formula & space group & case & functional & result & observed \\
\hline
BiSb3SeTe5 & Cm & sheet, 1 layer & HSE06@PBE & ionization potential (IP) 5.11 eV & - \\
iron palladium & R-3m & - & MEAM (force field) & Hill-averaged shear modulus GH 47.56 GPa; E_Hill 130.5 GPa; C11 292.7 GPa; C12 161.7 GPa; C13 114.6 GPa; C33 203.1 GPa & - \\
cubic inverse perovskite Ca3GeO & - & - & SevenNet-0 (machine-learned potential) & cell volume per atom 21.3 Å3/atom & volume = 21.14 Å³/atom (diffraction) \\
palladium monogermanide & P213 & - & PBE & volumetric mass density 9.193 g/cc; mean NN distance 2.663 Å; a 5.058 Å; mean interatomic distance between germanium and its 13 nearest neighbouring atoms 2.907 Å & - \\